Calculated properties

## MoPt2S6 [C2/m, No. 12]
HISS results
magnetic moment: 0.2 μB per atom

## Ga3AlP2Sb2 [P3m1]
r²SCAN+SOC results
formation energy: -0.3 eV per atom

## TaCoRh2 [P4/mmm]
PBEsol results
density: 13.80 g/cm³
mean distance to the nearest neighbour: 2.662 Å
lattice constant a: 3.784 Å
lattice constant c: 3.745 Å
mean distance from the Co site to its 12 nearest neighbours: 2.667 Å

## Ca2AgIn [P4/mmm, No. 123]
LDA results
remark: doubtful
mean Fermi velocity: 4.624 10⁵ m/s

## Y3ZnCu2 [P4/mmm, No. 123]
HSE06 results
calculated band gap: 0.0 eV

## wurtzite ZnSe [P63mc, No. 186], +0.5% strain applied along the [11-20] axis
PBEsol results
volume: 22 Å³ per atom
observed: unstrained ZnSe (P63mc): volume = 22.39 Å³/atom (diffraction)

## VCu2Pd [I4/mmm, No. 139]
r²SCAN results
formation energy: -0.1 eV per atom

## K2ThCu2S4 [C2/m]
HISS results
calculated smallest direct gap: 2.386 eV
observed: band gap = 2.17 eV (optical measurement)

## Zr4TiGa [P4/mmm, No. 123]
PBEsol results
formation energy: -0.2 eV per atom

## ordered Sc0.625Al0.375N [Immm, No. 71]
PBEsol results
bulk modulus: 221 GPa

## ordered PbCdS1.5Te0.5 [R3m, No. 160]
revTPSS results
calculated smallest direct gap: 1.282 eV

## MoNiAu2 [P4mm, No. 99]
LDA results
density of states within about 0.2 eV of the Fermi level: 0.672 states/eV per atom
mean Fermi velocity: 4.058 10⁵ m/s

## ZrPt6Si4 [P-6m2, No. 187]
optB88-vdW results
volume: 16 Å³ per atom

## TiGaSb [P4/nmm, No. 129]
OFR2 results
volume: 19 Å³ per atom

## WMoSn [I4/mmm], at 1.5 GPa
HSE06 results
calculated band gap: 0.0 eV

## half-Heusler NaMgP [F-43m]
PBEsol results
formation energy: -0.5 eV per atom

## ordered Hf0.5Ti0.5Ta2 [F-43m, No. 216]
LDA results
remark: doubtful: it includes the strain energy of another functional's geometry
formation energy: 0.2 eV per atom

## Ru2Cu2Co [Immm], on the lattice of Ru2Rh2Co
r²SCAN results
calculated band gap: 0.0 eV

## VAu5 [P4/mmm]
MACE-MPA-0 (machine-learned potential) results
remark: not the ground state
lowest optical phonon at the zone centre (negative if imaginary): 32.78 cm⁻¹

## Ta3Tl [P4/mmm], at 1.5 GPa
r²SCAN results
change in volume: -0.872 %

## PbSiP2 [I-42d]
SCAN+rVV10 results
formation energy: 0.0 eV per atom

## Co4N [Pm-3m], -3% biaxial strain in the (111) plane
PBEsol results
magnetic moment: 1.2 μB per atom

## Be2CdZn2S5 [R3m, No. 160], P = 12 GPa
PBEsol results
calculated smallest direct gap: 2.269 eV

## GaAl6P4As3 [R3m, No. 160], (11-20) plane strained biaxially by +2%
PBEsol results
calculated band gap: 1.1 eV

## CdGa2Te2Se2 [C2, No. 5]
r²SCAN results
formation energy: -0.6 eV per atom

## AlPOSe3 [P1, No. 1]
r²SCAN results
volume: 24 Å³ per atom

## Be3Zn3Te4Se2 [P1]
DD-RSH-CAM results
calculated band gap: 3.0 eV

## GaSi2HS [P3m1, No. 156]
TASK results
remark: doubtful
hole mass (harmonic mean over directions): 0.286 m_e

## B2NP [Pmc21, No. 26], +3.6% (001) biaxial strain, out-of-plane dimension fixed
r²SCAN results
mean distance to the nearest neighbour: 1.740 Å
shortest distance from P to its first shell of neighbours: 1.939 Å
longest distance from P to its first shell of neighbours: 2.023 Å

## BeAg2SiS4 [I-4]
r²SCAN results
static dielectric constant: 8

## GeO2 [I-4]
r²SCAN results
formation energy: -1.7 eV per atom
observed: GeO2 (quartz type, P3121): formation enthalpy = -131.7 kcal/mol

## Sr2IrH5 [I4mm], +2.4% uniaxial strain along [001]
mBEEF results
volume: 14 Å³ per atom